Simulation summary

crystal, symmetry, case, method, remark, result, experiment
Ga₄Mg₇Sr₃, "Immm, orthorhombic", -, r2SCAN, -, "ρph(300 K) along the best-conducting direction (r2SCAN) 32.27 uOhm cm; maximum-to-minimum directional resistivity ratio from the r²SCAN functional 2.15; Ziman resistivity ρe-ph at T = 77 K (r²SCAN) 6.82 uOhm cm; phonon-limited temperature coefficient of resistivity α (r2SCAN, 300 K) 0.356 % per K; Drude relaxation time at 300 K (r2SCAN) 10.2 fs; r2SCAN plasma frequency 3.49 eV", -
NaV(HAsO4)(AsO4), Pc, -, Boltzmann equation in r2SCAN+U, without scattering by spins, "κL,max/κL,min at 300 K from the r²SCAN+U phonon BTE 1.84; lattice thermal conductivity along the least conductive direction at 300 K (BTE, r2SCAN+U) 1.67 W/(m·K); average lattice thermal conductivity at 300 K (r2SCAN+U) 2.29 W/(m·K)", -
La₃Sb₂Te, "Immm, orthorhombic", -, r2SCAN+rVV10, -, volume 34 Å3/atom, -
SnInSb, "Imm2, orthorhombic", -, r2SCAN+rVV10, -, total magnetic moment per atom 0.0 μB/atom, -
Zn₂SrGe₂, "I4/mmm, tetragonal", (112) slab, r2SCAN, -, γ_surf 0.7 J/m^2, -
Ba₂CuAs₂O₈, "C2/m, monoclinic", -, r2SCAN, -, density 4.56 g/cm^3; decomposition energy (negative if stable) 4 meV/atom; E_coh per atom 4.82 eV per atom, -
AuLuO₂, "R3̄m, rhombohedral", -, HSE06, -, maximum directional lattice thermal conductivity κ_lat at T = 300 K (BTE with HSE06 force constants) 20.14 W/(m·K), -
Al₂MgTe₄, "I4̄, tetragonal", -, r2SCAN, -, shear modulus μ 17 GPa; Young's modulus E 42 GPa, -
tetragonal γ-AlLiO₂, -, -, r2SCAN, -, volume 10 Å3/atom, volume 10.52 Å³/atom (diffraction)
GaRuHf, "P6̄2m, hexagonal", -, "r2SCAN, with independent particles", -, extinction coefficient k of the film at 193 nm 2.35; film RI at 193 nm 1.48; thickness for OD 3 at 193 nm 46 nm, -
V₂Sr₃O₈, "R3̄m, rhombohedral", -, r2SCAN, -, shear modulus μ 39 GPa; Young's modulus E 102 GPa, -
BiTi₃Te, "P2₁/m, monoclinic", -, r2SCAN, -, total magnetic moment per atom 0.0 μB/atom, -
perovskite RhCaO₃, -, -, r2SCAN, -, E_form -1.9 eV per atom, -
zinc-blende BePo, F-43m, -, r2SCAN+rVV10, -, total magnetic moment per atom 0.0 μB/atom, -
W₂Li₂O₇, "P1̄, triclinic", -, DD-r2SCANH with spin-orbit coupling, -, Eg^dir − Eg (DD-r2SCANH) 0.06 eV, -
Tl₂Mg₇, "P3̄1m, trigonal", (101̄0) slab, r2SCAN, -, work function φ 3.6 eV, -
CuHo₂KSe₄, "Cmcm, orthorhombic", -, r2SCAN, 4f levels left out, calculated smallest valence-to-conduction band separation at the same k-point 1.26 eV, -
AgNd₃SiSe₇, "P6₃, hexagonal", -, an optimally tuned hybrid (PBE-based), 4f levels left out, calculated Eg^dir − Eg (optimally tuned hybrid) 0.20 eV; tuned fraction of short-range exact exchange 34.7 %; ⟨r²⟩ − ⟨r⟩² of the Wannier function used for tuning 2.66 Å², -
CdMg₂O₃, "Immm, orthorhombic", -, r2SCAN+rVV10, -, E_form -2.4 eV per atom, -
AgBiOS, P4/nmm, -, r2SCAN+rVV10, -, density 8.63 g/cm^3; decomposition energy (negative if stable) 8 meV/atom; E_coh per atom 3.66 eV per atom, -
Cd₄CaSr, "P6/mmm, hexagonal", -, r2SCAN, -, density 5.73 g/cm^3; decomposition energy (negative if stable) 5 meV/atom; E_coh per atom 1.73 eV per atom; density of states at the Fermi energy 0.64 per eV per atom, -
ZrSi₂O₆, "C2/c, monoclinic", -, r2SCAN, without LO-TO splitting, highest phonon wavenumber at q = 0 (without LO–TO splitting) 1109 cm^-1, -
SrPdTeO6, P-31c, temperature: 300, r2SCAN+rVV10, -, lattice contribution to the c-axis thermal conductivity at 300 K from Boltzmann transport theory at the r2SCAN level 4.85 W/(m·K), -
Pt₃Gd, "Pm3̄m, cubic", (221) slab, r2SCAN, -, work function φ 4.2 eV, -